AgInTe<sub>2</sub> (I-42d, #122); PET-MAD-S 1.6 (machine-learned potential) (remark: without LO-TO splitting); highest-frequency Γ mode without LO–TO splitting: 160 1/cm; vs experiment: highest zone-centre phonon = 168 cm⁻¹ (far-infrared reflectivity)